Simulation summary

Within GGA-PBE, CdS (P63mc) (cell parameters taken from CdSe) is found to have a G_VRH of 18.00 GPa, an isotropic Young's modulus in the Voigt–Reuss–Hill (VRH) scheme of 44.25 GPa, a C11 of 53.03 GPa, a C12 of 17.16 GPa and a C13 of 12.14 GPa. When unstrained CdS (B4 (α-ZnS type), P63mc) is measured, the C13 is 45.67 GPa (300 K). When unstrained CdS (P63mc) is measured, the C11 is 90.7 GPa. When unstrained CdS (hexagonal, P63mc) is measured, the shear modulus is 15 GPa (293 K, polycrystal average from single-crystal data), the Young's modulus is 42 GPa (293 K, polycrystal average from single-crystal data) and the C12 is 52.08 GPa (single crystal, 298 K).
Within PET-OMAD-S (machine-learned potential), Cd2ZnSe3 (P3m1) is found to have a G_VRH of 18.17 GPa, an isotropic Young's modulus in the Voigt–Reuss–Hill (VRH) scheme of 49.00 GPa, a C11 of 80.37 GPa, a C12 of 40.01 GPa, a C13 of 37.25 GPa and a C33 of 94.64 GPa.